Simulation summary

r2SCAN+D3(BJ)+SOC run on VTaC₂ (P4/mmm), neutral C-site vacancy (next to 4 Ta and 2 V), simulation box of 32 atoms finished: density of states within about 0.4 eV of the Fermi level = 0.519 states/eV per atom
HSE06@PBE run on SiPBr (C2) finished: theoretical band gap = 1.66 eV
r2SCAN+SOC run on AgCuAl₂ (P6̄m2), (112̄0) face, film thickness 7.1 Å finished: work function = 4.31 eV
DFT (PBE) run on NiSnAs2 (R3m), (11-20) surface, 6.0 Å film finished: mean distance to the nearest neighbour = 2.361 Å, distance between the film's outermost nuclei = 4.882 Å, shortest distance between two atoms = 2.206 Å
DFT (PBEsol) run on MnFe₃Co₂Ni₁₀ (Pmm2), dopants on mutually distant sites (remark: doubtful: the cells may differ in a second way, such as a distortion that only some of them made, so their differences needn't come from the stated change) finished: interaction energy of the pair (negative for attraction) = -0.159 eV
DFT-LDA run on Cu₂TlTe₂ (I4/mmm), neutral Cu-on-Tl antisite, 25-atom cell, chemical potentials of the pure elements (remark: doubtful: it includes the strain energy of another functional's geometry) finished: formation energy = 1.56 eV
EAM (force field) run on Ti₃Pb (P6₃/mmc) finished: volume = 22.1 Å³ per atom
r2SCAN+rVV10 run on rhombohedral tungsten disulfide, atomically thin sheet, 3-layer (remark: doubtful) finished: ionization energy = 5.34 eV; vs experiment: WS2 (R3m): ionisation energy = 5.74 eV (film, 1 layer)
r2SCAN meta-GGA run on MoCoSi (F4̄3m), (1 1 0) face, film thickness 9.8 Å (remark: doubtful: it includes the strain energy of another functional's geometry) finished: surface energy = 2.05 J/m²
DFT-LDA run on HfZr2Se6 (R-3), sheet, 2 layers finished: electron affinity = 5.40 eV
r2SCAN+SOC run on Heusler TiRu₂Al finished: theoretical band gap = 0.00 eV
DFT-LDA run on NbMoS₂Se₂ (P6̄m2), Fe on the Mo site, sublattice concentration 1/4 (remark: doubtful: it includes the strain energy of another functional's geometry) finished: substitution energy = 2.08 eV
DFT (PBE) run on ordered Ba₀.₅Sr₀.₅Cl₂ (P4/mmm), (1 0 1) face, film thickness 12.3 Å (remark: doubtful: it includes the strain energy of another functional's geometry) finished: surface energy = 0.12 J/m²
DFT-LDA run on gallium(III) telluride (Cc) (remark: doubtful: it includes the strain energy of another functional's geometry) finished: formation energy = -0.23 eV per atom; vs experiment: Ga2Te3 (α, F-43m): formation enthalpy = -239 kJ/mol
rSCAN run on W3Ge2Si4 (C2/m), (001) surface, 13.5 Å film finished: theoretical band gap = 0.00 eV
DFT (PBEsol) run on Cd₂MgS₃ (P3m1) finished: lattice constant a = 4.086 Å, lattice constant c = 9.973 Å